Simulation summary

YTeSe4 (No. 36) was studied in optB86b-vdW, where its volume equals 29.3 Å³/atom.
Os2CeSi2 (No. 139) was studied in r²SCAN, where its volume equals 17.2 Å³/atom.
Within r2SCAN+D4, niobium oxide dibromide (NbOBr2) (No. 5) is found to have a volume of 23.3 Å³/atom.
Measurements on RbBiF6 (R-3) find a volume of 16.93 Å³/atom (diffraction). rubidium hexafluorobismuthate (RbBiF6) (No. 148) was studied in r²SCAN, where its volume equals 16.7 Å³/atom.
HfBrCl (No. 164) was studied in HSE06+D3, where its volume equals 21.4 Å³/atom.
Rh3LaSi2 (No. 74) was studied in r²SCAN, where its volume equals 16.4 Å³/atom.
Measurements on SnAuLi2 (F-43m) find a volume of 16.68 Å³/atom (diffraction). SnAuLi2 (No. 216) was studied in GGA-PBE, where its volume equals 17.5 Å³/atom.
Within GGA-PBEsol, ScBaNaGe2O7 (No. 2) is found to have a volume of 14.2 Å³/atom.
Within GGA-PBE, BaRhGa (P4/nmm) is found to have a volume of 27.7 Å³/atom.
Cu2NiBa3 (No. 194) was studied in r²SCAN, where its volume equals 29.5 Å³/atom.
Within r2SCAN+D4, germanium monoxide (GeO) (No. 29) is found to have a volume of 15.9 Å³/atom.
Measurements on InLa3N (Pm-3m) find a volume of 26.96 Å³/atom (diffraction). inverse perovskite InLa3N was studied in GGA-PBE, where its volume equals 27.2 Å³/atom.
NiMg2Nd (No. 63) was studied in r²SCAN, where its volume equals 22.5 Å³/atom.
cesium lithium tungstate (CsLiWO4) (No. 82) was studied in r²SCAN, where its volume equals 20.6 Å³/atom.
RbSi3P3 (Cmc21) was studied in r2SCAN+rVV10, where its volume equals 24.3 Å³/atom.
Th4SrN5 (No. 129) was studied in r2SCAN+rVV10, where its volume equals 17.5 Å³/atom.